compound	space group	theory	volume [Å³ per atom]	observed
TaSiC2	P-6m2, no. 187	DFT (PBEsol)	11.7	-
KSnAs	P63mc, no. 186	DFT (PBEsol)	31.0	volume = 31.21 Å³/atom (diffraction)
alpha-ThSi2-type LaSi2	-	DFT (PBEsol)	21.0	-
Rb2PdC2	P-3m1	PET-OMAD-S (machine-learned potential)	25.8	volume = 26.30 Å³/atom (diffraction)